Calculated properties

At the LDA level, Al<sub>4</sub>Li<sub>9</sub> (P-1) shows an electronic DOS in a window of about ±0.4 eV centered on the Fermi energy of 0.259 states/eV per atom. At the PBE level, the (110) Mo<sub>4</sub>Nb<sub>3</sub> surface (C2/m) (13.1 Å film) (remark: doubtful: it includes the strain energy of another functional's geometry) shows a surface formation energy of 2.77 J m-2. At the LDA level, the (010) β-NaFeO2-type zinc germanium nitride surface (9.6 Å film) shows an electron affinity of 4.70 eV. At the PET-OMat-S (machine-learned potential) level, the (010) SnSi<sub>5</sub> surface (Imm2) (5.9 Å film, hydrogen-capped) shows a surface formation energy with respect to the bulk and H<sub>2</sub> molecules of 0.080 J m-2. At the PBEsol level, a neutral Hf vacancy in HfN (P63/mmc) (under +1% of biaxial strain in the (0001) plane, 36-atom cell, Hf-rich) shows a defect formation enthalpy ΔH<sub>f</sub> of 4.08 eV. According to HSE06@PBE, a (001) slab of reidite (zirconium silicate) (I4<sub>1</sub>/a) (8.0 Å film) has an electron affinity of 2.59 eV. At the PBE level, a two-dimensional (2D) nanosheet of GaAl<sub>3</sub>Te<sub>2</sub>SeS (remark: doubtful: it includes the strain energy of another functional's geometry) shows a ΔE<sub>mix</sub> vs. isostructural 2D Ga<sub>4</sub>Te<sub>2</sub>SeS and 2D Al<sub>4</sub>Te<sub>2</sub>SeS of -8.271 meV/atom. According to revTPSS, a two-dimensional (2D) nanosheet of Mg<sub>2</sub>H<sub>2</sub>O<sub>3</sub> (P-3m1) (2 layers) has an electron affinity of 0.77 eV. At the HSE06@PBE level, the (11-20) SnGe<sub>2</sub>SeTe<sub>2</sub> surface (P3m1) (8.4 Å film) shows a calculated band gap of 1.14 eV. According to PBE, fcc iridium (Fm-3m) has a volume of 14.5 Å^3/atom. When Ir (Fm-3m) is measured, the volume is 14.15 Å³/atom (diffraction). At the PBE level, the (110) surface of WAlAs (I4mm) (9.3 Å film) shows a calculated band gap of 0.00 eV. At the PBEsol level, a two-dimensional (2D) nanosheet of AuBr (gold(I) bromide) shows an electron affinity of 3.24 eV. According to r2SCAN, V<sub>Sn</sub><sup>×</sup> (site 1 of 3) in Sn<sub>3</sub>Ge<sub>2</sub>SiN<sub>8</sub> (Pm) (28-atom cell) has a mean outward NN displacement Δr around the defect of 0.099 Å and a largest displacement of a host atom of 0.402 Å. At the PBEsol level, the (11-20) AlInCu<sub>2</sub>O<sub>4</sub> surface (R-3m) (6.1 Å film) shows a surface formation energy of 0.86 J m-2. According to PBE, a (001)-oriented film of MoW<sub>2</sub>Si<sub>6</sub> (about 10 Å thick ({100} on the underlying tetragonal axes)) has an electronic DOS in a window of about ±0.2 eV centered on the Fermi energy of 0.516 states/eV per atom. According to PBE+D3(BJ), a two-dimensional (2D) nanosheet of In<sub>2</sub>SeS (P3m1) (2 layers) has a m<sub>e</sub>* of 0.19 m_e. At the PW91 level, the (001) anhydrite-type NaO<sub>4</sub>Cl surface (14.2 Å film) shows an IP of 7.36 eV. According to MACE-MPA-0 (machine-learned potential), the (11-20) In<sub>3</sub>GaAs<sub>4</sub> surface (R3m) (8.6 Å film) has a surface formation energy of 0.44 J m-2. According to PBE, Zn3STe2 (I-4m2) has a B<sub>0</sub> of 51 GPa. At the rev-vdW-DF2 level, C<sub>i</sub><sup>×</sup> in NbTaS<sub>4</sub> (P-6m2) (24-atom cell, from the pure elements) (remark: doubtful: it includes the strain energy of another functional's geometry) shows a defect formation enthalpy ΔH<sub>f</sub> of 3.08 eV. According to PBEsol, a neutral Ni vacancy (next to 2 As, 2 Ni and 4 P) in Ni2PAs (C2/m) (32-atom cell) has an electronic DOS in a window of about ±0.4 eV centered on the Fermi energy of 0.490 states/eV per atom. At the r2SCAN level, Si<sub>In</sub> in InHg (R-3m) (under +2.4% of biaxial strain in the (0001) plane, 6.25% Si) shows an electronic DOS in a window of about ±0.4 eV centered on the Fermi energy of 0.409 states/eV per atom. At the revPBE+D3 level, C<sub>N</sub> (site 1 of 2) in β-silicon nitride (1 in 24) (remark: doubtful: it includes the strain energy of another functional's geometry) shows a ΔE<sub>sub</sub> of 3.55 eV. At the HSE06@PBE level, the (010) SnSi<sub>2</sub>Ge<sub>3</sub> surface (Imm2) (18.4 Å film, hydrogen-capped) shows an IP of 4.47 eV.